Simulation summary

## Ga3AlAsSb3 (space group P3m1), +2% biaxial strain in the (10-10) plane, other dimensions held
DFT-PBEsol results
theoretical VBM–CBM gap: 0.00 eV

## monoclinic GeSn2N4 (space group P21/m), +2% biaxial strain in the (001) plane
DFT-PBE results
theoretical VBM–CBM gap: 0.24 eV

## rhombohedral BiMn2SbO6 (space group R3), no spin
SCAN results
theoretical VBM–CBM gap: 0.00 eV

## trigonal GaAlBN3 (space group P3m1)
B3LYP results
theoretical VBM–CBM gap: 4.76 eV

## NbSnSe4, sheet, on the lattice of VSnSe4
DFT-PBE results
theoretical VBM–CBM gap: 0.00 eV

## cubic La2RuTiO6 (space group Fm-3m)
DFT-PBEsol results
theoretical VBM–CBM gap: 0.20 eV

## PbBr2, sheet
DFT-PBEsol results
theoretical VBM–CBM gap: 2.64 eV

## GeSb2S4, sheet
DFT-HSE06 results
remark: doubtful: the step to a band edge, which was taken from another method's bands, may not hold here
theoretical VBM–CBM gap: 0.56 eV

## orthorhombic Mn3FePd3Ni (space group Imm2)
DFT-r2SCAN results
remark: not the ground state
theoretical VBM–CBM gap: 0.00 eV

## Cs3Rb5O4 (space group R3m)
HSE06+D3(BJ) results
theoretical VBM–CBM gap: 1.53 eV

## ScTe (space group P63/mmc), started as P63/mmc
DFT-PBEsol results
theoretical VBM–CBM gap: 0.00 eV

## monoclinic ZnSnO3 (space group C2/m), +2% uniaxial strain along [010]
DFT-PBEsol results
theoretical VBM–CBM gap: 0.70 eV
experiment: ZnSnO3 (phase not stated): band gap 3.5 eV (1e+20 carriers per cm³)

## monoclinic Ga2AlPAs2 (space group Pm), +1% biaxial strain in the (001) plane
PBE+D3(BJ) results
theoretical VBM–CBM gap: 1.04 eV

## GeSnO4 (space group Cmmm), +3% uniaxial strain along [010], other dimensions held
LDA (VWN) results
theoretical VBM–CBM gap: 0.67 eV

## Al4TeSeS2 (space group P3m1), P3m1 order with 0% unlike pairs
HSE06@PBE results
theoretical VBM–CBM gap: 1.00 eV

## InTe (space group P-6m2)
PBE+D3(BJ) results
theoretical VBM–CBM gap: 0.19 eV
experiment: InTe (tetragonal TlSe-type, I4/mcm): band gap 0.4 eV (77 K, scanning tunnelling spectroscopy)

## AgCuAl (space group I4mm), at 16 GPa
DFT-r2SCAN results
theoretical VBM–CBM gap: 0.00 eV

## anatase (TiO2), -1.5% biaxial strain in the (001) plane
r²SCAN0 results
theoretical VBM–CBM gap: 4.90 eV
experiment: unstrained TiO2 (anatase, I41/amd): band gap 3.15 eV

## cubic NbFe3 (space group Fm-3m)
DFT-PBEsol results
theoretical VBM–CBM gap: 0.00 eV

## hexagonal ordered W0.25Mo0.75S2 (space group P-6m2), +2% biaxial strain in the (0001) plane
DFT-r2SCAN results
theoretical VBM–CBM gap: 0.69 eV

## rhombohedral BaPbTeSe (space group R3m), +1% uniaxial strain along [0001]
DFT-HSE06 results
theoretical VBM–CBM gap: 2.02 eV

## BiSbSe2Te, sheet
DFT-PBE results
theoretical VBM–CBM gap: 0.84 eV

## CdI2-type HfS2, -3% biaxial strain in the (0001) plane, other dimensions held
DFT-r2SCAN results
theoretical VBM–CBM gap: 0.67 eV
experiment: unstrained HfS2 (P-3m1): band gap 2.0 eV (indirect)

## C15 NbCr2 (space group Fd-3m)
DFT-r2SCAN results
theoretical VBM–CBM gap: 0.00 eV